With rSCAN, we obtain for Co₂PtSi₂Ti (P-4m2, no. 115) an electronic density of states near the Fermi level (within about 0.2 eV) of 0.980 states/eV per atom. With optPBE-vdW, we obtain for güggenite (Cu₂MgO₃) (-1% [100] uniaxial strain) an average volume per atom of 10.4 A^3/atom. Experiment gives unstrained Cu2MgO3 (Pmmn) a volume of 9.94 Å³/atom (diffraction). With MN15, we obtain for Ag2GeS3 (Cc) (-1.5% biaxial strain in the (001) plane) a calculated smallest valence-to-conduction band gap at the same k-point of 3.086 eV. In experiments on unstrained Ag2GeS3 (Cmc21), the smallest direct gap is 2.13 eV (powder, UV-vis diffuse reflectance). Calculations on Mo₄PtRh (F-43m, no. 216) with DFT (LDA) yield an electronic density of states near the Fermi level (within about 0.2 eV) of 0.799 states/eV per atom. Calculations on MnCu3Fe6Al6 (C2) (-0.5% biaxial strain in the (010) plane) with PET-OMat-S (machine-learned potential) yield a ΔE vs. the undeformed cell of 0.598 meV atom⁻¹ and an average in-plane stress (tensile positive) of -1.606 GPa. Calculations on tetradymite (Bi2Te2S) (R-3m) (+6.75% shear strain between [1-100] and [0001]) with PBEsol+D3(BJ) yield a ΔE vs. the undeformed cell of 13.79 meV atom⁻¹ and a shearing stress (τ) of 1.734 GPa. With DFT (LDA), we obtain for O₁₁Sc₂Si₄ (P-1, no. 2) ([100] axis strained by +1.6%, remaining dimensions unchanged) a me* of 1.82 m0. Calculations on MgNa₂SSe₃Sn (Cm, no. 8) with hybrid DFT (HSE06) yield an average volume per atom of 28.9 A^3/atom. With PET-OMAD-S (machine-learned potential), we obtain for NiAs-type beryllium telluride (P6₃/mmc, no. 194) (at p = 5 GPa) an average volume per atom of 17.5 A^3/atom. With hybrid DFT (HSE06), we obtain for C10H14N4NiO10 (P-1) (at 6 GPa) a calculated energy gap of 3.66 eV. With DFT (r2SCAN), we obtain for Zr₂Si (dizirconium silicide) (I4/mcm, no. 140) (-1.2% [110] uniaxial strain) an electronic density of states near the Fermi level (within about 0.2 eV) of 0.481 states/eV per atom, a ΔE vs. the undeformed cell of 1.866 meV atom⁻¹ and a uniaxial stress σ (positive in tension) of -2.519 GPa. With rVV10, we obtain for AgBr₆CuIr (R3, no. 146) an average volume per atom of 25.6 A^3/atom.